First-principles data

ordered GaTe0.5Se0.25S0.25 (Pm, #6)
functional: PBE
hole mass (harmonic mean over directions): 0.833 m_e

Tl3AsSe2S (Cm), +2.25% biaxial strain in the (001) plane, other dimensions held
functional: PBEsol
hole mass (harmonic mean over directions): 0.329 m_e
energy relative to the unstrained cell: 3.511 meV/atom
mean in-plane stress, positive in tension: 0.875 GPa

SiO2 (P6222, #180), (0001) biaxial strain, ε = +2%
functional: non-SCC DFTB (tight binding)
volume: 13.2 Å³ per atom
experimental value: unstrained SiO2 (P6222): volume 13.23 Å³/atom (diffraction)

Sb2SeTe2, two-dimensional structure
functional: PBEsol
lowest optical phonon at the zone centre (negative if imaginary): 50.59 cm⁻¹

AuCuO4 (Amm2, #38)
functional: PBE
volume: 11.5 Å³ per atom

Sr2BiTaO6 (Pmm2, #25)
functional: rev-vdW-DF2
theoretical band gap: 1.78 eV

Mo2CoS4 (C2/m, #12), (001) biaxial strain, ε = +1%
functional: GFN1-xTB (tight binding)
volume: 16.2 Å³ per atom
experimental value: unstrained Mo2CoS4 (C2/m): volume 15.82 Å³/atom (diffraction)

Hg3Zn5S8 (Pm), +2% uniaxial strain along [010]
functional: Stillinger-Weber (force field)
energy relative to the unstrained cell: 2.363 meV/atom
uniaxial stress, positive in tension: 1.774 GPa

HfSSe, sheet, +0.8% uniaxial strain along a shortest lattice vector
functional: r2SCAN
theoretical band gap: 1.05 eV

HfZrS4, sheet
functional: PBE
mean distance to the nearest neighbour: 2.557 Å
height between the outermost atoms: 2.896 Å
lattice constant a: 3.667 Å
lattice constant b: 6.352 Å
mean distance from the Zr site to its 6 nearest neighbours: 2.573 Å

PbC (R-3m)
functional: MACE-MPA-0 (machine-learned potential)
remark: doubtful: it relaxed to a cell whose proportions differ from the given one's by over 8%
volume: 22.8 Å³ per atom

Ca2MnCoO6 (P4/mmm, #123)
functional: PBEsol
magnetic moment: 0.50 μB per atom

ZrSiO4 (I41md, #109)
functional: PBEsol
theoretical band gap: 2.93 eV
experimental value: ZrSiO4 (I41/amd): band gap 7.1 eV (estimate from synchrotron-excited luminescence spectra)

SnAl2HfO6 (P4/mmm, #123), under 4 GPa pressure
functional: PET-OMAD-S (machine-learned potential)
volume: 9.8 Å³ per atom

Mg5ZnSSe5 (Pm, #6)
functional: PBE
electron effective mass: 0.20 electron masses

SnSi2Ge3 (Cm, #8), ordered Cm structure
functional: r2SCAN
density: 4.614 g/cm³
mean distance to the nearest neighbour: 2.431 Å
lattice constant a: 7.017 Å
lattice constant b: 12.16 Å
lattice constant c: 7.026 Å
β of the conventional cell: 109.4 °

Au3CuSn4 (P2/m, #10)
functional: rSCAN
density of states within about 0.2 eV of the Fermi level: 0.322 states/eV per atom

Co (Fm-3m, #225)
functional: LDA
magnetic moment: 1.58 μB per atom
experimental value: saturation moment per atom 1.7 μB (close-packed cubic)

SnGeSb4Te8 (C2/m), -0.8% biaxial strain in the (100) plane
functional: LDA
theoretical band gap: 0.00 eV

CrMoN2 (P-3m1, #164)
functional: SevenNet-l3i5 (machine-learned potential)
lowest optical phonon at the zone centre (negative if imaginary): 81.64 cm⁻¹

CuPt-ordered In0.5Ga0.5Sb, (0001) biaxial strain, ε = -2%
functional: PBEsol
lowest optical phonon at the zone centre (negative if imaginary): 33.55 cm⁻¹

Sn5S2Se3 (R-3m), -3% uniaxial strain along [100]
functional: PBE
mean transverse strain: 0.954 %

Er3Ni6Si2 (Im-3m, #229)
functional: PBE
lattice constant a: 8.710 Å

InNaO (P-42m, #111)
functional: PBEsol
formation energy: -0.72 eV per atom